Hf4PdCu (P4/mmm) by GGA-PBEsol → volume 18.5 Å³ per atom
MgScB4 (Pmmm), 1 + 1 superlattice by GGA-PBEsol → resistivity at 300 K 9.3 μΩ cm
Cu2NiPt (P4/mmm) by GGA-PBEsol → lowest optical phonon at the zone centre (negative if imaginary) 141.5 cm⁻¹
Ga2Al2As2PSb (P2) by r²SCAN → lattice constant a 5.741 Å, lattice constant b 5.741 Å, lattice constant c 5.747 Å, density 4.348 g/cm³, mean distance to the nearest neighbour 2.449 Å, β of the conventional cell 90.03 °
MnVCo6Al4 (I4/mmm) by GGA-PBEsol → net moment 0.52 μB per atom
LaPdZn2Si (Imm2) by LDA → energy of formation -0.63 eV per atom
GaAl2N3 (I4/mmm), -2.4% equibiaxial strain in (001) by r²SCAN (remark: without LO-TO splitting) → top optical phonon 730 cm⁻¹
V2MoCr (Fm-3m), under uniaxial strain of +1.5% in the [110] direction by LDA → volume 12.7 Å³ per atom
NaCuHgGeSSe3 (P1) by TASK → mean electron mass 0.16 electron masses
TaWSe3S (Pm), +1.5% biaxial strain in the (001) plane by HSE06+D3(BJ) → mean in-plane stress, positive in tension 3.621 GPa
Ti5Ru (Cmmm) by GGA-PBEsol → volume 15.7 Å³ per atom
FeZn3Te4 (P-42m) by r²SCAN → shear modulus (Hill average) 21.82 GPa, Young's modulus (Hill average) 57.00 GPa, elastic constant C11 65.60 GPa, elastic constant C12 41.86 GPa, elastic constant C13 39.07 GPa, elastic constant C33 69.97 GPa
Ge4AsP3 (I4mm), at 9 GPa by r²SCAN → calculated band gap 0.00 eV
Cu3VS3Te (R3m) by HSE → calculated smallest direct gap 2.126 eV
In4AlP5 (I-4m2) by TASK → mean electron mass 0.17 electron masses
Hf2Ag (I4/mmm) by HSE → energy of formation -0.11 eV per atom
BeCd3Se2Te2 (Fmm2) by HSE → calculated band gap 1.72 eV
Sn2SiC (P3m1), under uniaxial strain of -1% in the [0001] direction by LDA → volume 20.2 Å³ per atom
SrBi2O6 (P-31m), at 9 GPa by r²SCAN → lattice constant a 5.505 Å, lattice constant c 4.978 Å, density 7.644 g/cm³, mean distance to the nearest neighbour 2.125 Å, shortest distance from O to its first shell of neighbours 2.085 Å, longest distance from O to its first shell of neighbours 2.085 Å [experiment: SrBi2O6 (P-31m) at ambient pressure: a = 5.541, c = 5.34 Å (diffraction)]
LaYO3 (P2_1/m) by GW (G0W0 from HSE06) → calculated smallest direct gap 4.292 eV
h-MgO by DD-r2SCANH → calculated band gap 6.91 eV [experiment: MgO (Fm-3m): band gap = 7.8 eV (direct)]
MgZnAl (I4mm) by HSE (remark: doubtful: the k-mesh, or the interpolation on it, may be too coarse) → density of states within about 0.2 eV of the Fermi level 0.301 states/eV per atom, mean Fermi velocity 12.65 10⁵ m/s
Ir2ZnGe (P4/mmm) by HISS+SOC (remark: doubtful) → mean Fermi velocity 3.217 10⁵ m/s
AlSbO4 (P3_121) by r²SCAN → energy of formation -2.06 eV per atom
Ag2HgGeSe3Te (Cm) by HSE12 → mean electron mass 0.09 electron masses
Zr2TiIr2In3 (Amm2) by HSE03 → volume 19.2 Å³ per atom
BeO2 (Pa-3), +2% equibiaxial strain in (001) by r²SCAN → static permittivity 20.7
Y3ZrTi2N6 (C2/m) by r²SCAN → density of states within about 0.4 eV of the Fermi level 0.318 states/eV per atom, highest zone-centre vibration of the computed cell 602.0 cm⁻¹, energy of mixing from YTiN2 and YZrN2 in the R-3m structure 14.02 meV/atom
zinc-blende SiGe (F-43m), at 3 GPa by GFN1-xTB (tight binding) → calculated band gap 0.26 eV [experiment: Si0.5Ge0.5 (alloy, amorphous): optical gap = 1.45 eV (film, hydrogenated a-Si,Ge:H, about 50 at.% Ge, glow discharge, Tauc plot)]
OsGaTl (I4mm) by GGA-PBEsol → elastic Debye temperature 251.0 K
Pb5S3Se2 (Immm) by GGA-PBEsol → lowest optical phonon at the zone centre (negative if imaginary) 32.26 cm⁻¹
LiBeZrAu (F-43m) by WC+SOC → mean electron mass 1.01 electron masses